[SCAN+rVV10] CoIr3 in Pm-3m, -2.4% biaxial strain in the (001) plane: density of states within about 0.2 eV of the Fermi energy = 1.185 states/eV per atom, average v_F = 4.520 10⁵ m/s, E_strain = 35.03 meV atom⁻¹, average of the two in-plane principal stresses (tension taken as positive) = -19.08 GPa
[LDA] NbAlF3 in Pm-3m: density of states within about 0.2 eV of the Fermi energy = 1.263 states/eV per atom
[LDA+U] MnGeSe3 in Cmcm: density of states within about 0.2 eV of the Fermi energy = 0.539 states/eV per atom, DOS spin polarization near E_F = 25.36 %, highest spin moment of any atom = 4.096 μ_B
[PBEsol] SrAg2Pb2 in P4/nmm, on the lattice of SrAg2Sn2 (remark: doubtful): density of states within about 0.2 eV of the Fermi energy = 0.479 states/eV per atom
[r²SCAN+rVV10] NiNb2S4Se2 in C2/m: density of states within about 0.2 eV of the Fermi energy = 0.174 states/eV per atom
[MGGAC] Ir8Ge in I4/mmm: density of states within about 0.2 eV of the Fermi energy = 1.192 states/eV per atom
[r²SCAN+D4] KGaOTe in Pmm2: density of states within about 0.2 eV of the Fermi energy = 0.180 states/eV per atom, average v_F = 10.05 10⁵ m/s
[r2SCAN] ZrNbC2 in P4/mmm: density of states within about 0.2 eV of the Fermi energy = 0.298 states/eV per atom, average v_F = 7.152 10⁵ m/s
[r2SCAN] Ti5Mo4 in P-3m1, +2.4% biaxial strain in the (10-10) plane: density of states within about 0.2 eV of the Fermi energy = 1.168 states/eV per atom, E_strain = 10.36 meV atom⁻¹, average of the two in-plane principal stresses (tension taken as positive) = 3.515 GPa
[LDA] Ir3Ni3Cd2 in Pmmm: density of states within about 0.2 eV of the Fermi energy = 1.411 states/eV per atom, highest spin moment of any atom = 0.000 μ_B
[r2SCAN] Mg3YTe4 in Cmmm, +3% biaxial strain in the (001) plane: density of states within about 0.2 eV of the Fermi energy = 0.358 states/eV per atom, E_strain = 13.88 meV atom⁻¹, average of the two in-plane principal stresses (tension taken as positive) = 2.624 GPa
[PBEsol] VW2Si6 in Immm: density of states within about 0.2 eV of the Fermi energy = 0.303 states/eV per atom
[LDA] Sc5Ag4Sn in P4/mmm (remark: doubtful: the average over energy may be far from the value at the Fermi level itself, and can even change the other way): density of states within about 0.2 eV of the Fermi energy = 0.917 states/eV per atom
[r2SCAN] Mn6Ga2Al in C2/m: density of states within about 0.2 eV of the Fermi energy = 0.509 states/eV per atom, DOS spin polarization near E_F = -39.09 %, highest spin moment of any atom = 3.714 μ_B
[r²SCAN-L] Mg4IrCu3 in P4/mmm: density of states within about 0.2 eV of the Fermi energy = 0.402 states/eV per atom
[r2SCAN] Mn3IrCu2Al3 in P-62m, at 12 GPa: density of states within about 0.2 eV of the Fermi energy = 0.414 states/eV per atom, DOS spin polarization near E_F = -36.00 %, highest spin moment of any atom = 3.600 μ_B
[mBEEF] VAu in P2_1/m (remark: doubtful): density of states within about 0.2 eV of the Fermi energy = 0.743 states/eV per atom, average v_F = 3.300 10⁵ m/s
[PBEsol] Pt3Ag7 in C2/m: density of states within about 0.2 eV of the Fermi energy = 0.385 states/eV per atom
[PBEsol] NbNi2Si2 in I4/mmm: density of states within about 0.2 eV of the Fermi energy = 0.592 states/eV per atom, G_Hill = 87.84 GPa, E_Hill = 231.2 GPa, elastic modulus C11 = 285.6 GPa, elastic modulus C12 = 164.3 GPa, elastic modulus C13 = 163.2 GPa
[r²SCAN+rVV10] Ga2SeTe2 in R3m: density of states within about 0.2 eV of the Fermi energy = 0.346 states/eV per atom
[PBEsol] cubic LaFeO3 in Pm-3m: density of states within about 0.2 eV of the Fermi energy = 0.481 states/eV per atom, DOS spin polarization near E_F = -62.70 %, highest spin moment of any atom = 2.247 μ_B; vs measured: LaFeO3 (orthorhombic perovskite, Pnma): ordered moment = 3.9 μB (for Fe)
[BLYP] Sr2Cu3O5 in Cmmm, -1% biaxial strain in the (010) plane: density of states within about 0.2 eV of the Fermi energy = 0.310 states/eV per atom
[HSE06] SnMoSe4 in Cm, at 8 GPa: density of states within about 0.2 eV of the Fermi energy = 0.238 states/eV per atom
[PBEsol+SOC] UPt4Cd in F-43m (remark: not the ground state): density of states within about 0.2 eV of the Fermi energy = 1.312 states/eV per atom, highest spin moment of any atom = 1.014 μ_B, maximum absolute local orbital moment = 1.835 μ_B
[v2-sregTM] Ge2S3Te in P3m1, on the lattice of Sn2S3Te: density of states within about 0.2 eV of the Fermi energy = 0.311 states/eV per atom
[rVV10] HgSnS2 in Amm2, on the lattice of PbSnS2: density of states within about 0.2 eV of the Fermi energy = 0.403 states/eV per atom, average v_F = 3.750 10⁵ m/s
[HSE12s] Ti5Al in P-62m: density of states within about 0.2 eV of the Fermi energy = 0.529 states/eV per atom
[HSEsol] C40 titanium disilicide in P6_222: density of states within about 0.2 eV of the Fermi energy = 0.302 states/eV per atom
[HSE06] Hf3Zr3PtSb2 in P-62m, +2% biaxial strain in the (0001) plane, other dimensions held: density of states within about 0.2 eV of the Fermi energy = 0.417 states/eV per atom, E_strain = 16.95 meV atom⁻¹, average of the two in-plane principal stresses (tension taken as positive) = 5.941 GPa
[r2SCAN] bismuth-IV: density of states within about 0.2 eV of the Fermi energy = 0.514 states/eV per atom
[LDA] Fe3Pt2Pd5 in P4/mmm (remark: doubtful): density of states within about 0.2 eV of the Fermi energy = 0.876 states/eV per atom, DOS spin polarization near E_F = -10.43 %, highest spin moment of any atom = 2.928 μ_B
[LDA] MgVRh2 in Fm-3m: density of states within about 0.2 eV of the Fermi energy = 1.199 states/eV per atom, average v_F = 1.984 10⁵ m/s, DOS spin polarization near E_F = 38.71 %, highest spin moment of any atom = 0.416 μ_B